Within HSE06, BaFeSO (P21/m) is found to have a mean atomic volume of 20.0 Å3/atom. Within PBEsol, Al2AuZn3 (R-3m) is found to have a mean atomic volume of 15.9 Å3/atom. Ba4 O8 Si1 Sn1 (Pm) was studied in r2SCAN (remark: doubtful: the cell and its end members may not have kept one structure), where its mixing enthalpy with respect to P21/m Ba2SiO4 and P21/m Ba2SnO4 equals 24.35 meV/atom. Within HSE06, Al2 Ga1 N3 (Immm) (-1.5% (010) biaxial strain) is found to have a calculated Eg^dir of 4.644 eV. When Al2 Ga1 N3 (alloy, P63mc) is measured, the band gap is 4.87 eV (film, optical transmittance and reflectance). Within PBEsol, RhPdZnAl (P4mm) (-1.5% uniaxial strain along [110]) (remark: without LO-TO splitting) is found to have a highest optical phonon frequency at Γ of 335 cm^-1. Within r2SCAN, BaNiZn (P-6m2) is found to have a resistivity ρ at 300 K of 23.1 uOhm cm. Within r2SCAN, Au5 Cu1 (P4/mmm) is found to have an average DOS within approximately ±0.2 eV of the Fermi level of 0.258 states/eV per atom. Within PET-OMAD-S (machine-learned potential), Ge4S2Se5Te (P3m1) (remark: doubtful: it includes the strain energy of another functional's geometry) is found to have a formation energy from the elements of -0.16 eV/atom. Within rVV10, S2 Te2 W1 Zr1 (P3m1) (6 GPa) is found to have an average DOS within approximately ±0.2 eV of the Fermi level of 0.536 states/eV per atom. Mo2 S5 Te3 Ti2 (P3m1) (+1.5% strain applied along the [1-100] axis) was studied in rVV10, where its average DOS within approximately ±0.4 eV of the Fermi level equals 0.504 states/eV per atom, its strain energy equals 1.081 meV/atom and its tension-positive uniaxial stress equals 1.096 GPa. Within PBEsol, Cu4 Ru1 Ti3 (P4/mmm) is found to have an elastic constant C13 of 122.4 GPa, an elastic constant C33 of 286.5 GPa, an elastic constant C44 of 78.92 GPa, a maximum site-projected spin moment of 0.185 μB, an isotropic Poisson ratio (VRH) of 0.311 and an aggregate compressional wave velocity VP of 5.973 km s⁻¹. CaAg2In (Fm-3m) (on the lattice of YAg2In) was studied in r2SCAN+SOC (remark: doubtful), where its avg. Fermi velocity vF equals 8.156 10⁵ m/s.